DFT results

NbBiBa3O8 in #160, treated as non-magnetic by r²SCANh -> calculated E_g (direct) 3.21 eV, density ρ 6.00 g/cc
K2GeSe3 in P-1 by HSE -> calculated E_g (direct) 2.80 eV
barium digermanide in #62 by HSE -> calculated E_g (direct) 1.11 eV, calculated band-gap energy (incl. SOC) 0.99 eV; vs observed: band gap = 1.0 eV (orthorhombic)
CaPbTe2 in R-3m by HSE -> calculated E_g (direct) 2.04 eV, calculated band-gap energy (incl. SOC) 1.16 eV
Sc6TeO12 in #148 by HSE -> calculated E_g (direct) 5.41 eV, calculated band-gap energy (incl. SOC) 5.41 eV
Nb10Sr22O47 in #1 by HSE -> calculated E_g (direct) 4.22 eV
Ba2GeAs2 in #14 by HSE -> calculated E_g (direct) 1.17 eV
Sc2ZnO4 spinel by HSE -> calculated E_g (direct) 4.91 eV
defect chalcopyrite ZnGa2S4 in I-4 by HSE06+D3 -> calculated E_g (direct) 3.69 eV, calculated band-gap energy (incl. SOC) 3.65 eV, density ρ 3.92 g/cc, formation energy ΔE_cp relative to the most competing phases -33 meV per atom; vs observed: density = 3.8 g/cm³ (thiogallate)
Zn3HgTe4 in #31 by HSE -> calculated E_g (direct) 1.58 eV, calculated band-gap energy (incl. SOC) 1.28 eV
Na2GeTeO6 in #146 by HSE -> calculated E_g (direct) 5.08 eV, calculated band-gap energy (incl. SOC) 4.94 eV
Zn2CdMgS4 in #121 by r²SCAN+rVV10 -> calculated E_g (direct) 2.60 eV
pyrochlore lanthanum stannate by HSE -> calculated E_g (direct) 4.40 eV, calculated band-gap energy (incl. SOC) 4.39 eV; vs observed: band gap = 4.5 eV (pyrochlore)
zinc-blende aluminum nitride by r²SCAN -> calculated E_g (direct) 4.84 eV; vs observed: AlN (F-43m): smallest direct gap = 5.93 eV (film, spectroscopic ellipsometry)
Cd2MgSe3 in #44 by HSE -> calculated E_g (direct) 2.16 eV, calculated band-gap energy (incl. SOC) 2.04 eV
TaLi6RbO6 in #166 by HSE -> calculated E_g (direct) 6.39 eV
TiAgLaO4 in #129 by HSEsol -> calculated E_g (direct) 3.34 eV, density ρ 6.58 g/cc, formation energy ΔE_cp relative to the most competing phases 85 meV per atom
ScCuBaSe3 in #63 by HSE -> calculated E_g (direct) 1.74 eV, calculated band-gap energy (incl. SOC) 1.35 eV
Zn2SiSe4 in I-4 by HSE -> calculated E_g (direct) 2.82 eV
InAlO3 in C2/m by HSE -> calculated E_g (direct) 4.45 eV
Ga5Ba3KSe10Cl2 in #1 by HSE -> calculated E_g (direct) 3.47 eV, calculated band-gap energy (incl. SOC) 3.33 eV
KGe3As3 in Pnma by HSE -> calculated E_g (direct) 1.30 eV
As14Te13S8 in #148 by r²SCAN+rVV10 -> calculated E_g (direct) 0.77 eV
CsScW2O8 in P-3m1 by HSE -> calculated E_g (direct) 5.89 eV, density ρ 4.52 g/cc, formation energy ΔE_cp relative to the most competing phases -32 meV per atom